Computed values

Task: estimate the PBE+D3(BJ) result for Mo3 Re1 S8 (Imm2) (biaxially strained by -1.5% in the (010) plane, cell otherwise fixed).
Answer: mean distance to the nearest neighbour 2.386 Å, shortest distance from Re to its first shell of neighbours 2.371 Å and longest distance from Re to its first shell of neighbours 2.398 Å

Q: What does MACE-MPA-0 (machine-learned potential) give for Cd5MgS3Se3 (P3m1)?
A: The volume is 27.7 Å³/atom.

Task: estimate the PBEsol result for SiGe (Pmma) (+2.4% biaxial strain in the (100) plane, other dimensions held).
Answer: energy relative to the unstrained cell 14.84 meV/atom and mean in-plane stress, positive in tension 4.402 GPa

Q: What does PBE give for Ge1 O4 Si1 (Fmmm) (12 GPa) (remark: doubtful)?
A: The hole mass (harmonic mean over directions) is 1.870 m_e.

Task: estimate the PET-OMAD-S (machine-learned potential) result for L12 TiPd3 (Pm-3m).
Answer: volume 14.5 Å³/atom
Experiment gives it a volume of 13.94 Å³/atom (diffraction).

Task: estimate the PBEsol result for Pb1 S1 Te1 Zn1 (P4/mmm) (0.5 GPa).
Answer: volume 24.6 Å³/atom

Q: What does PBEsol give for CdHgBe2S4 (P3m1) (+0.75% uniaxial strain along [0001])?
A: The volume is 19.2 Å³/atom.

Q: What does WC give for Ag2 Ba1 Se2 (I4/mmm)?
A: The elastic constant C33 is 93.89 GPa, the elastic constant C44 is 18.99 GPa, the Poisson's ratio (Hill average) is 0.323, the longitudinal speed of sound in a polycrystal is 3.578 km/s, the transverse speed of sound in a polycrystal is 1.828 km/s and the elastic Debye temperature is 210.3 K.

Task: estimate the PET-MAD-S 1.6 (machine-learned potential) result for Ga8 Sc1 Ta1 Ti4 (C2/m).
Answer: shear modulus (Hill average) 66.49 GPa and Young's modulus (Hill average) 165.5 GPa

Task: estimate the PBEsol result for Al1 K1 O6 Zr2 (Amm2) (remark: doubtful).
Answer: hole mass (harmonic mean over directions) 2.406 m_e

Q: What does rigid-ion Morse (force field) give for Al2 Mg1 O4 (R3m) (biaxially strained by -1.5% in the (0001) plane, cell otherwise fixed)?
A: The energy relative to the unstrained cell is 6.973 meV/atom and the mean in-plane stress, positive in tension is -8.284 GPa.

Q: What does PBE give for Cs1 I2 K1 (P$\bar{3}$m1)?
A: The bulk modulus is 9 GPa.

Q: What does MACE-MPA-0 (machine-learned potential) give for Au1 Bi2 Pd1 Sn6 (C2) (remark: without LO-TO splitting)?
A: The highest zone-center phonon frequency is 128 cm-1.

Q: What does r2SCAN give for CdMg2ZnS3Se (Cm) (+1.2% biaxial strain in the (001) plane)?
A: The mean electron effective mass is 0.22 m_e.

Task: estimate the rVV10 result for Mg1 O3 Zn2 (Cm) (Cm ordering, 39% unlike pairs).
Answer: calculated smallest direct gap 1.464 eV
Experimentally, Mg1 O3 Zn2 (alloy, P63mc) has a band gap of 3.99 eV (film, optical transmission).

Task: estimate the MACE-MPA-0 (machine-learned potential) result for orthorhombic LaTaO$_4$.
Answer: formation energy -3.43 eV/atom